First-principles data

1. Ti3NbAs5 (R3m): r2SCAN+rVV10 calculated band gap E_g 0.0 eV
2. Ti2TaVN6 (P4mm): r²SCAN calculated band gap E_g 0.0 eV
3. V2O5 (F-43m): GW (G0W0 from r2SCAN) calculated band gap E_g 1.6 eV; vs expt.: V2O5 (orthorhombic alpha-V2O5, Pmmn): optical gap = 2.47 eV (powder, UV-Vis absorption)
4. FeO(OH)·H2O (P21/c): r2SCAN+U+rVV10 calculated band gap E_g 2.5 eV
5. CrRuP (Pnma): HSE06 calculated band gap E_g 0.3 eV
6. Lu2Cr7N9 (P-3m1): HSE06 calculated band gap E_g 2.0 eV
7. MnAlZrO5 (Cmc2_1): r2SCAN+U calculated band gap E_g 1.4 eV
8. Nb2W6Mn (P-3m1): r²SCAN calculated band gap E_g 0.0 eV
9. Y3InN4 (Cmmm): r²SCAN calculated band gap E_g 1.3 eV
10. BaLa3O3 (Pm-3m): r²SCAN calculated band gap E_g 0.0 eV
11. Rb7TlGe7SiTe12 (R3): HSE06 calculated band gap E_g 1.8 eV
12. FeAlGe2 (P4/nmm): r²SCAN calculated band gap E_g 0.0 eV
13. B2S3 (I2_13): GW (G0W0 from HSE06) calculated band gap E_g 3.1 eV; vs expt.: B2S3 (phase not stated): band gap = 3.7 eV
14. V4CrB4 (I4/mmm): r²SCAN calculated band gap E_g 0.0 eV
15. LaBi3O6 (P1): r2SCAN+rVV10 calculated band gap E_g 2.5 eV
16. low cristobalite (SiO2): an optimally tuned hybrid calculated band gap E_g 10.1 eV; vs expt.: SiO2 (amorphous, fused silica): band gap = 9.0 eV (298 K)
17. K3ZrSeBrF4 (I4mm): HSE06 calculated band gap E_g 4.8 eV
18. ScGeO2(BO3) (P-1): r²SCAN calculated band gap E_g 4.8 eV
19. BaMn3S4 (Pma2): r²SCAN calculated band gap E_g 1.6 eV
20. V3PdSb4 (Cmcm): r²SCAN calculated band gap E_g 0.0 eV
21. YGaMoO6 (P2_1/c): r²SCAN calculated band gap E_g 2.7 eV
22. Nb2N3 (Fddd): HSE06 calculated band gap E_g 0.0 eV
23. AgSbTeS (C2/m): HSE06 calculated band gap E_g 1.2 eV
24. CuO (C2/c): HSE06 calculated band gap E_g 3.2 eV
25. CoHfS3 (P2_1/m): HSE06+D3 calculated band gap E_g 1.4 eV
26. Pb5Ti6SnO18 (C2/m): HSE06 calculated band gap E_g 2.8 eV
27. Cd2TeSe (Pna2_1): G0W0 with spin-orbit coupling calculated band gap E_g 1.6 eV
28. rhombohedral Sb2Se3: G0W0 with spin-orbit coupling calculated band gap E_g 0.2 eV; vs expt.: Sb2Se3 (Pnma): band gap = 1.2 eV (300 K)
29. Zn2Au2O3 (P-1): r²SCAN calculated band gap E_g 0.0 eV
30. LiBa3Sc2InAs2O5 (I-4m2): HSE06 calculated band gap E_g 1.9 eV
31. MgSnSb2 (I-42d): HSE06 calculated band gap E_g 1.0 eV
32. TiNb3Fe4Al16 (P4/mmm): PBEsol calculated band gap E_g 0.0 eV